Calculated properties

IrPtRuTi [#47]; GGA-PBEsol (remark: without LO-TO splitting); ω_max(Γ) 221 cm-1
1T-palladium diselenide; r²SCAN; electronic density of states near the Fermi level (within about 0.2 eV) 0.376 states/eV per atom
3R-indium(II) selenide, -1.5% strain applied along the [1-100] axis; PBEsol on HSE06 bands + spin-orbit coupling; directionally averaged electron mobility at 300 K 1018 cm²/Vs; electron mobility parallel to the applied stress at 300 K 852.0 cm²/Vs; electron mobility μe at 300 K averaged over directions normal to the stress axis 1100 cm²/Vs; one-third of the trace of the hole mobility tensor at 300 K 113.9 cm²/Vs; longitudinal hole mobility μh (along the stress, T = 300 K) 33.26 cm²/Vs; average μh normal to the stress axis at 300 K 154.2 cm²/Vs; vs experiment: InSe (R3m): electron mobility = 1390 cm²/(V s) (3.2e+14 carriers per cm³, in the basal plane, 295 K, Hall mobility, Hall effect); unstrained InSe (phase not stated): hole mobility = 5 cm²/(V s)
ordered ZnS0.25Se0.25Te0.5 [#121]; GGA-PBEsol; elastic stiffness constant C33 81.05 GPa; elastic stiffness constant C44 35.73 GPa; frequency of the highest optical mode at Γ in the computed cell 278.9 cm-1; Poisson's ratio (Hill) 0.302; polycrystalline longitudinal sound velocity 4.200 km/s; speed of sound (shear waves, polycrystal) 2.237 km/s
nickel monogermanide [#129]; r²SCAN; ρab (phonon-limited, 300 K) 12.76 micro-ohm cm; phonon-limited electrical resistivity ρc at 300 K 7.683 micro-ohm cm; e-ph coupling constant 0.236; electron mean free path at 300 K 13.63 nm; vs experiment: NiGe (Pnma): resistivity = 16 μΩ cm (film, germanide formed on Ge at 300-500 C), resistivity = 13.5 μΩ cm (film, 73 nm, 295 K)
As3B4GaSb2 [#160]; r²SCAN; electronic density of states near the Fermi level (within about 0.2 eV) 0.169 states/eV per atom
ordered RbAgSe0.5Te0.5 [#187], (10-10) in-plane biaxial strain of -3%; ωB97X; volume per atom 32 A^3/atom
Ga3Sc [#225]; BEEF-vdW; electronic density of states near the Fermi level (within about 0.2 eV) 0.716 states/eV per atom; mean Fermi speed 6.413 10⁵ m/s